First-principles data

At the G0W0 with the Wannier-Mott model (from r2SCAN) level, Ga3AlN4 (space group Pm) (remark: with the binding by the Wannier-Mott model) shows a computed G0W0+BSE optical gap of 4.03 eV. Measurements on Ga3AlN4 (alloy, P63mc) find a band gap of 3.95 eV (film, 106 nm, 300 K, spectroscopic ellipsometry). At the r2SCAN level, hollandite-type KAlTi3O8 (space group Cm) shows a magnetic moment of 0.0 μB/atom. According to r2SCAN+U, NaSrVF6 (space group P2_12_12_1) (remark: the magnetic order is undecided) has a magnetic moment of 0.2 μB/atom. At the r2SCAN level, Ca2GaPN4 (space group Pmn2_1) shows an ε_elec from r2SCAN of 4.92. According to rev-vdW-DF2, PaCF (space group C2/m) has a volume per atom of 14 Å^3/atom. According to r2SCAN+U, Na3TiF6 (space group P21/c) has a density ρ of 3.04 g cm⁻³ and a formation energy with respect to competing phases of -18 meV atom⁻¹. According to r2SCAN with the coupling to phonons, Zr5Al (space group Cmmm) has a γ (r2SCAN) of 35.72 mJ/(mol K²). At the r2SCAN level, K3Ta3O6(BO3)2 (space group P-62m) shows a formation enthalpy of -2.9 eV per atom. According to r2SCAN, GaAl2N3 (space group Cmc2_1) has a computed band gap Eg of 4.0 eV. Measurements on GaAl2N3 (alloy, P63mc) find a band gap of 4.87 eV (film, optical transmittance and reflectance). At the r2SCAN level, Cd2ZnSe2S (space group Cmc2_1) shows a computed minimum direct band gap of 1.48 eV. According to r2SCAN, PtAl5 (space group Cmmm) has a density ρ of 5.98 g cm⁻³, an atomization energy per atom of 4.27 eV per atom and a density of states at the Fermi level of 0.388 per eV per atom. At the HSE06 level, SrCaPb (space group Pnma) shows a computed minimum direct band gap of 0.65 eV. According to strained cells' stresses (r2SCAN), Sc3GaS6 (space group R3) has an input longitudinal modulus for the AMSET calculation of 129 GPa. At the HSE06 level, Li4Sr3Ge2N6 (space group C2/m) shows a computed minimum direct band gap of 3.62 eV. At the r2SCAN+rVV10 level, a (100)-oriented SrZrSi2O7 surface (space group P2_1/c) shows an ionisation energy of 6.8 eV. According to r2SCAN+DMFT at 600 K with a fixed double counting, paramagnetic, from the conductivity under 0.5 eV, Co2Ga3 (space group P-3m1) has a plasma energy from the DMFT conductivity integrated up to 0.5 eV of 4.69 eV.